Task: estimate the HSE result for scheelite-type LuVO4 (No. 88) ((110)-plane biaxial strain: +2.4%).
Answer: calculated lowest direct bandgap 4.061 eV
Experiment gives unstrained LuVO4 (I41/amd) a band gap of 3.76 eV (optical absorption).

Task: estimate the GGA-PBEsol result for orthorhombic LaPt (No. 63).
Answer: density 11.39 g cm⁻³, mean nearest-neighbour (NN) spacing 3.004 Å, unit-cell edge length a 3.945 Å, unit-cell edge length b 10.98 Å, c-axis lattice parameter 4.493 Å and avg. NN distance at the La site (9 neighbors) 3.215 Å
As measured, LaPt (Cmcm) has a = 3.974, b = 11.037, c = 4.558 Å (on the paper's own axes).

Task: estimate the GGA-PBEsol result for Rh2CuSi2 (P4/mbm) (remark: doubtful).
Answer: electrical resistivity at 300 K 24.6 μΩ·cm

Task: estimate the PET-OMat-S+D3(BJ) (machine-learned potential) result for tetragonal CsRbNa2Se2 (No. 99).
Answer: elastic constant C44 8.59 GPa, Hill-averaged Poisson ratio 0.285, polycrystalline longitudinal sound velocity 3.032 km/s, transverse elastic wave velocity in the polycrystal 1.662 km/s and θD from the mean sound velocity 174.6 K

Task: estimate the PET-OMat-S+D3(BJ) (machine-learned potential) result for tetragonal ordered Cs0.25K0.75H (No. 139) ((001)-plane biaxial strain: +0.8%).
Answer: cell volume per atom 24.9 Å3/atom

Q: What does r²SCAN give for monoclinic Lu4PAsBi2 (No. 10)?
A: The cell volume per atom is 25.5 Å3/atom.

Q: What does GW (G₀W₀@r2SCAN) give for Ba2SnGeO6 (P21)?
A: The calculated lowest direct bandgap is 5.005 eV.

Task: estimate the r²SCAN result for trigonal BeZn5Se6 (No. 156).
Answer: density 5.128 g cm⁻³, mean nearest-neighbour (NN) spacing 2.397 Å, unit-cell edge length a 3.941 Å, c-axis lattice parameter 19.49 Å and avg. NN distance at the Se site (4 neighbors) 2.422 Å

Task: estimate the BLYP result for CsCl-type NiMn (uniaxial strain ∥ [001]: +1.5%).
Answer: cell volume per atom 13.0 Å3/atom
In experiments on unstrained NiMn (Pm-3m), the volume is 13.23 Å³/atom (diffraction).

Q: What does PBEsol+DMFT give for rhombohedral WV2TaC4 (No. 160)?
A: The largest persistent d-electron local moment in the paramagnet is 0.143 μ_B, the largest unscreened (instantaneous) d-shell local moment is 1.753 μ_B and the QP mass enhancement is 1.140.

Task: estimate the AM05 result for tetragonal CdZnSSe (No. 115).
Answer: formation enthalpy -0.58 eV atom⁻¹

Task: estimate the r²SCAN result for rhombohedral KNa2Au3SbP (No. 160) ((0001)-plane biaxial strain: -0.8%).
Answer: lowest optical-branch frequency at the BZ center (negative for an imaginary mode) 33.68 1/cm

Q: What does HSE give for tetragonal CsKRb2Li4Te4 (No. 107) ((001)-plane biaxial strain: +1.5%)?
A: The calculated bandgap is 3.07 eV.

Q: What does DFT-LDA give for tetragonal ordered Zr2.5Ti0.5Si2 (No. 83)?
A: The calculated bandgap is 0.00 eV.

Q: What does SevenNet-0 (machine-learned potential) give for cubic Rb2KIrO6 (No. 225)?
A: The cell volume per atom is 18.3 Å3/atom.

Q: What does HSE give for rock-salt HfC (No. 225) (uniaxial strain ∥ [110]: +0.5%)?
A: The calculated bandgap is 0.00 eV.

Q: What does GGA-PBEsol give for HfNb3C4 (Cmmm)?
A: The θD from the mean sound velocity is 700.8 K.

Q: What does GGA-PBEsol give for tetragonal MgLa2 (No. 139)?
A: The ρ0λ within the basal plane is 10.33 10⁻¹⁶ Ω m² and the out-of-plane (c-axis) ρλ product is 16.16 10⁻¹⁶ Ω m².

Q: What does r²SCAN give for NaSbO2 (C2/c)?
A: The avg. distance from Na to its 6 NNs is 2.598 Å.

Task: estimate the GGA-PBEsol result for rhombohedral Ba2AuP (No. 166).
Answer: lowest optical-branch frequency at the BZ center (negative for an imaginary mode) 57.45 1/cm

Task: estimate the BEEF-vdW result for tetragonal Mg6NiPtPd4 (No. 139).
Answer: calculated bandgap 0.00 eV

Task: estimate the r²SCAN result for orthorhombic Sr2PtO4 (No. 65) (constrained to the Ca2PtO4 lattice).
Answer: calculated bandgap 1.05 eV

Task: estimate the GGA-PBEsol result for LaY2Al9 (R-3m).
Answer: lowest optical-branch frequency at the BZ center (negative for an imaginary mode) 89.17 1/cm, phonon resistivity ρph perpendicular to c at T = 300 K 30.67 μΩ·cm, ρph(300 K) along c 42.07 μΩ·cm, electron-phonon coupling constant λ 0.322 and electronic MFP λe (T = 300 K) 6.771 nm

Task: estimate the PET-OMAD-S (machine-learned potential) result for La3Zn3Si2Ge (R32).
Answer: transverse elastic wave velocity in the polycrystal 2.749 km/s and θD from the mean sound velocity 324.6 K

Task: estimate the GGA-PBEsol result for tetragonal ScGaAl2N4 (No. 111).
Answer: cell volume per atom 11.6 Å3/atom

Q: What does r²SCAN give for TlInZnSiTe4 (I222)?
A: The cell volume per atom is 30.9 Å3/atom.

Q: What does RS-DDH give for hexagonal LiIO3 (under 2.5 GPa)?
A: The calculated lowest direct bandgap is 5.860 eV.

Q: What does rVV10 give for NiC2N2SeS (Cm)?
A: The cell volume per atom is 16.8 Å3/atom.

Q: What does vdW-DF2 give for trigonal ScGa4AlSb6 (No. 156)?
A: The cell volume per atom is 33.8 Å3/atom.

Q: What does r2SCAN+D3(BJ) give for rhombohedral GePTe3 (No. 148) ((0001)-plane biaxial strain: -1.5%) (remark: doubtful: it relaxed to a cell whose proportions differ from the given one's by over 8%; without LO-TO splitting)?
A: The maximum zone-center phonon frequency (no LO-TO splitting) is 305 1/cm.

Task: estimate the HSE result for orthorhombic RhAuAg4 (No. 47).
Answer: incompressibility 110 GPa

Task: estimate the RPA@r2SCAN result for cubic NiAlAs (No. 216).
Answer: formation enthalpy -0.44 eV atom⁻¹